First-principles data

| Crystal | Symmetry | Case | Theory | Remark | Result | measured |
|---|---|---|---|---|---|---|
| La2TeO6 | R-3 | - | GGA-PBEsol | - | enthalpy of formation -2.54 eV/atom | - |
| ZrTi3O8 | Cmmm | [100]–[010] shear strain: +3% | GFN1-xTB (tight binding) | - | directionally averaged hole effective mass (harmonic mean) 0.894 m₀; E_strain 1.077 meV atom⁻¹; shear stress τ 1.210 GPa | - |
| Sc7AlN8 | Cmmm | - | PET-OMAD-S (machine-learned potential) | without LO-TO splitting | maximum zone-center phonon frequency (no LO-TO splitting) 675 cm^-1 | - |
| In5Ga3Te8 | C2 | - | PET-OMAD-S (machine-learned potential) | - | bulk modulus B 24 GPa | - |
| ScAl2N3 | Cmc21 | - | GGA-PBEsol | - | electron band mass 0.85 m₀ | - |
| MnFe2Pt3Ni6 | Pmm2 | biaxial ε_∥ = +2.4%, (100) plane | LAK | - | calculated energy band gap 0.00 eV | - |
| MoSnSe4 | Imma | - | r²SCAN | - | enthalpy of formation -0.39 eV/atom | - |
| Sn2SSe3 | - | sheet | PBE+D3(BJ) | - | avg. NN distance r_NN 2.661 Å; thickness t measured between outermost atomic centres 9.100 Å; lattice parameter a 3.787 Å; unit-cell parameter b 6.552 Å; avg. NN distance at the Sn site (6 neighbors) 2.690 Å | - |
| FePtNi2 | Pmma | biaxial ε_∥ = -1.5%, (100) plane | GGA-PBEsol | - | largest Pt–ligand distance in the first coordination shell 2.651 Å; strain component in the direction normal to (100) 1.238 % | - |
| TiSi2O6 | C2 | biaxial ε_∥ = -1%, (100) plane | GGA-PBEsol | - | directionally averaged hole effective mass (harmonic mean) 2.804 m₀; E_strain 0.726 meV atom⁻¹; ⟨σ_∥⟩ (tension positive) -0.428 GPa | - |
| CsCl-type ZrRh | - | - | revTPSS | - | density of states N(E) averaged over approximately E_F ± 0.2 eV 0.931 states/eV per atom; Fermi velocity averaged over the Fermi surface 5.617 10⁵ m/s | - |
| LaYSc2O6 | R32 | at p = 8 GPa | LDA | - | calculated energy band gap 3.83 eV | - |
| BaGe | Cmcm | uniaxial strain ε = -2% along [001] | PET-OMat-S (machine-learned potential) | - | mean atomic volume 33.7 Å³ per atom | unstrained BaGe (Cmcm): volume 32.45 Å³/atom (diffraction) |
| Cd2AsCl | P3m1 | - | GGA-PBEsol | doubtful | G_H 4.59 GPa; Young's modulus (Voigt–Reuss–Hill average) 13.16 GPa; second-order elastic constant C11 57.13 GPa; second-order elastic constant C12 53.02 GPa; second-order elastic constant C13 20.69 GPa; second-order elastic constant C33 30.73 GPa | - |
| Cr3Se4 | - | sheet, ε_xx = +2%, other strain components zero, x ∥ shortest lattice vector | LDA | - | density of states N(E) averaged over approximately E_F ± 0.2 eV 0.467 states/eV per atom; spin polarisation in the vicinity of the Fermi level 90.62 %; highest spin moment of any atom 3.834 Bohr magnetons; E_strain 2.264 meV atom⁻¹; uniaxial stress as force per unit width (positive for tension) 2.184 N/m | - |
| CdSnSbBi | R3m | biaxial ε_∥ = +1.5%, (0001) plane | GGA-PBEsol | - | strain component in the direction normal to (0001) -1.298 % | - |
| V2Ir3Cu3 | P-4m2 | at p = 15 GPa | BLYP | - | density of states N(E) averaged over approximately E_F ± 0.2 eV 0.962 states/eV per atom | - |
| Zr2S3Se | P3m1 | - | PBE+D3(BJ) | - | electron band mass 0.64 m₀ | - |
| TiPt3 | Pm-3m | on the lattice of TiCo3 | GGA-PBEsol | doubtful | density of states N(E) averaged over approximately E_F ± 0.2 eV 0.435 states/eV per atom | - |
| CoCl2 | - | sheet, +1.5% uniaxial strain along a shortest lattice vector, other dimensions held | SevenNet-0 (machine-learned potential) | - | frequency of the lowest Γ-point optical mode (negative values denote imaginary frequencies) 138.6 cm^-1 | - |
| Sc4N3F3 | C2 | -1% uniaxial strain along [100] | GGA-PBEsol | - | mean atomic volume 12.7 Å³ per atom | - |
| W3MoS8 | Imm2 | -4.5% uniaxial strain along [100] | PBE+D3(BJ) | - | E_strain 29.94 meV atom⁻¹; uniaxial stress (tension positive) -12.79 GPa | - |
| rutile HfO2 | - | - | AM05 | - | mean atomic volume 12.4 Å³ per atom | HfO2 (P21/c): volume 11.53 Å³/atom (diffraction) |
| ScGaAl2N4 | Cm | - | GGA-PBEsol | - | polycrystalline shear wave velocity 4.434 km s⁻¹; Θ_D (elastic) 651.9 K | - |